Calculated properties

formula & symmetry & system & measured & functional & remark & result \\
\hline
kesterite Cu2ZnSnSe4 & I-4 & Hf substituting for Sn, 1 in 4 & undoped Cu2ZnSnSe4 (kesterite, I-4): band gap 1.0 eV (approximate value) & PBE0 & - & calculated maximum bandgap in the neighbourhood of the Fermi energy 1.714 eV; calculated energy gap between occupied and unoccupied states 1.714 eV \\
RbGaCr2O8 & C2/m & K substituting for Rb, 1 in 4 & - & DFT-HSE06 & - & calculated maximum bandgap in the neighbourhood of the Fermi energy 3.759 eV; calculated energy gap between occupied and unoccupied states 3.759 eV \\
BeZnTe2 & Pmn21 & Se substituting for Te (next to 1 Be and 3 Zn), 1 in 16 & - & DFT-PBEsol & - & calculated maximum bandgap in the neighbourhood of the Fermi energy 1.836 eV; calculated energy gap between occupied and unoccupied states 1.836 eV \\
Ga$_3$AlPSb$_3$ & #38 & Se incorporated on the Sb sublattice (Se$_{Sb}$) (next to 4 Ga), 1 in 12 & - & DFT-HSE06 & - & calculated maximum bandgap in the neighbourhood of the Fermi energy 0.532 eV; calculated energy gap between occupied and unoccupied states 0.000 eV \\
Co$_2$Ge$_3$O$_8$ & #12 & - & - & DFT-HSE06 & - & calculated maximum bandgap in the neighbourhood of the Fermi energy 3.638 eV; calculated energy gap between occupied and unoccupied states 3.638 eV; maximum local spin moment 2.726 Bohr magnetons \\
SrCaSn$_2$O$_6$ & #31 & Ge incorporated on the Sn sublattice (Ge$_{Sn}$), 1 in 8 & - & r²SCAN+D3(BJ) & - & calculated maximum bandgap in the neighbourhood of the Fermi energy 2.779 eV; calculated energy gap between occupied and unoccupied states 2.779 eV \\
InGaSTe & - & neutral Te antisite on the S site (Te$_{S}$) in a sheet, 36-atom cell & - & DFT-HSE06 & - & calculated maximum bandgap in the neighbourhood of the Fermi energy 2.400 eV; calculated energy gap between occupied and unoccupied states 2.400 eV \\
ilmenite-type zinc metagermanate & #148 & - & - & HISS & - & calculated maximum bandgap in the neighbourhood of the Fermi energy 5.831 eV; calculated energy gap between occupied and unoccupied states 5.831 eV \\
MgMoN$_2$ & #194 & - & - & DFT-HSE06 & - & calculated maximum bandgap in the neighbourhood of the Fermi energy 1.215 eV; calculated energy gap between occupied and unoccupied states 1.215 eV \\
CuAsO$_4$ & #15 & - & - & DFT-HSE06 & - & calculated maximum bandgap in the neighbourhood of the Fermi energy 2.733 eV; calculated energy gap between occupied and unoccupied states 2.733 eV \\
sillimanite (Al$_2$SiO$_5$) & - & - & band gap 9.1 eV (single crystal, XPS valence edge plus core-level electron energy loss onset) & WC & - & calculated maximum bandgap in the neighbourhood of the Fermi energy 5.099 eV; calculated energy gap between occupied and unoccupied states 5.099 eV \\
ScAgZrS$_4$ & #74 & neutral vacancy on the S sublattice (V$_{S}$) (next to 1 Ag, 1 Sc and 2 Zr), 28-atom cell & - & DD-r²SCANH & - & calculated maximum bandgap in the neighbourhood of the Fermi energy 1.585 eV; calculated energy gap between occupied and unoccupied states 1.585 eV \\
Bi2InSe4I & C2/m & - & - & GW (G₀W₀@r²SCAN) & - & calculated maximum bandgap in the neighbourhood of the Fermi energy 1.837 eV; calculated energy gap between occupied and unoccupied states 1.837 eV \\
SnSi$_7$Ge$_8$ & #38 & neutral Sn antisite on the Si site (Sn$_{Si}$) (site 2 of 4), 32-atom cell & - & DFT-r2SCAN & - & calculated maximum bandgap in the neighbourhood of the Fermi energy 0.582 eV; calculated energy gap between occupied and unoccupied states 0.582 eV \\
Ba$_2$GeP$_2$ & #14 & Cu incorporated on the Ge sublattice (Cu$_{Ge}$), 1 in 8 & - & r²SCAN+D3(BJ)-ATM+SOC & - & calculated maximum bandgap in the neighbourhood of the Fermi energy 0.592 eV; calculated energy gap between occupied and unoccupied states 0.000 eV \\
Na3Ca3InP4 & P63mc & neutral Ca vacancy, 44-atom cell & - & DFT-HSE06 & doubtful: differences from other cells or methods may come from unequal k-meshes, smearings or other settings & calculated maximum bandgap in the neighbourhood of the Fermi energy 1.613 eV \\
HfSnO4 & I-4m2 & neutral Sn vacancy, 30-atom cell & - & DFT-HSE06 & doubtful & calculated maximum bandgap in the neighbourhood of the Fermi energy 2.423 eV \\
Hf$_2$PtS$_6$ & #164 & - & - & optPBE-vdW & - & calculated maximum bandgap in the neighbourhood of the Fermi energy 0.890 eV; calculated energy gap between occupied and unoccupied states 0.890 eV \\
CaGa$_2$SiN$_4$ & #121 & neutral vacancy on the Si sublattice (V$_{Si}$), 32-atom cell & - & DFT-r2SCAN & doubtful & calculated maximum bandgap in the neighbourhood of the Fermi energy 0.357 eV \\
CdZn3Se4 & P-4m2 & S substituting for Se (next to 4 Zn), 1 in 16 & CdZn3Se4 (alloy, F-43m): band gap 2.46 eV (film, 15 K, photoluminescence) & r²SCAN50 & - & calculated maximum bandgap in the neighbourhood of the Fermi energy 4.658 eV; calculated energy gap between occupied and unoccupied states 4.658 eV \\
AuGaS2 & Cc & Al substituting for Ga, 1 in 8 & - & B3LYP & - & calculated maximum bandgap in the neighbourhood of the Fermi energy 2.759 eV; calculated energy gap between occupied and unoccupied states 2.759 eV \\
Sc2ZnO4 & Fd-3m & In substituting for Sc, 1 in 8 & - & DD-r²SCANH & - & calculated maximum bandgap in the neighbourhood of the Fermi energy 5.909 eV; calculated energy gap between occupied and unoccupied states 5.909 eV \\
Sr$_2$MnTe$_2$F$_2$ & #115 & Cr incorporated on the Mn sublattice (Cr$_{Mn}$), 1 in 4 & - & DFT-PBEsol & - & calculated maximum bandgap in the neighbourhood of the Fermi energy 0.896 eV; calculated energy gap between occupied and unoccupied states 0.000 eV \\
pyrite-type magnesium peroxide & - & Bi incorporated on the Mg sublattice (Bi$_{Mg}$), 1 in 16 & MgO2 (Pa-3): optical gap 4.41 eV (nanostructure, UV-Vis absorption) & DFT-r2SCAN & - & calculated maximum bandgap in the neighbourhood of the Fermi energy 1.694 eV; calculated energy gap between occupied and unoccupied states 1.694 eV \\